Computed values

LDA gives Sn3STe3Se2 (P1) an electronic density of states near the Fermi level (within about 0.2 eV) of 0.445 states/eV per atom. PBEsol gives Ti2InC (R3m) a lowest zone-center optical phonon frequency (negative if imaginary) of 93.58 cm^-1. HISS+SOC predicts that Mg6PtAg (I4/mmm) has a V/N of 19.4 Å^3/atom. PBEsol+D3(BJ) predicts that chalcopyrite zinc tin phosphide ((100)-plane biaxial strain: +1.6%) has a calculated band-gap energy of 0.61 eV. Measurements on unstrained ZnSnP2 (I-42d) find a band gap of 1.66 eV (298 K, direct). rev-vdW-DF2 predicts that Rb2PdAsP (P21/m) has a mixing energy relative to Rb2PdP2 and Rb2PdAs2 in the Cmcm structure of 6.345 meV atom⁻¹. r²SCAN predicts that MgBe2HgTe4 (P-42m) has a V/N of 28.2 Å^3/atom. r²SCAN gives monoclinic zirconium molybdate (C2/c) a V/N of 13.1 Å^3/atom. When it is measured, the volume is 13.00 Å³/atom (diffraction). PBEsol predicts that Ca4H5F3 (P-43m) has a formation enthalpy of -1.84 eV per atom. PET-OMat-S (machine-learned potential) predicts that PtPdTl (C2/m) has a formation enthalpy of -0.10 eV per atom. LDA predicts that Rb2PoBr6 (I4/m) has a lowest zone-center optical phonon frequency (negative if imaginary) of 33.52 cm^-1. MACE-MPA-0 (machine-learned potential) gives ordered ZrIn0.5Al0.5 (I-4m2) a V/N of 20.7 Å^3/atom. PBEsol gives Rb5AuI4 (I4/mmm) (lattice fixed to that of Cs5AuI4) a lowest zone-center optical phonon frequency (negative if imaginary) of 14.93 cm^-1, a mean high-frequency relative permittivity of 2.789, a static refractive index n(0) averaged over directions of 1.670 and a birefringence (ne − no) of -0.003.